Calculations on V36Au12C25 (vanadium gold carbide) in Cm with DFT-r2SCAN yield an E_form of -0.51 eV per atom.

With DFT-r2SCAN, we obtain for YAl3C3 (yttrium aluminum carbide) in P-31m an E_form of -0.28 eV per atom.

Calculations on intermetallic SrRh in Pm-3m with DFT-r2SCAN yield an E_form of -0.01 eV per atom.

With DFT-r2SCAN, we obtain for Mo2MnSi2 (molybdenum manganese silicide) in P4/mbm an E_form of -0.38 eV per atom.

Calculations on CuGeSbTe in R3m with r2SCAN+rVV10 yield an E_form of -0.02 eV per atom.

Experimentally, BiTe (P-3m1) has a formation enthalpy of -34 kJ/mol, or -0.1762 eV/atom (298 K, EMF of concentration cells). Calculations on bismuth monotelluride (BiTe) in R-3m with DFT-r2SCAN yield an E_form of -0.18 eV per atom.

With r2SCAN+rVV10, we obtain for Y2RuTe2 (yttrium ruthenium telluride) in P-3m1 an E_form of -0.62 eV per atom.

With DFT-r2SCAN, we obtain for intermetallic Mn4Ir5Pd3 in P4mm an E_form of -0.32 eV per atom.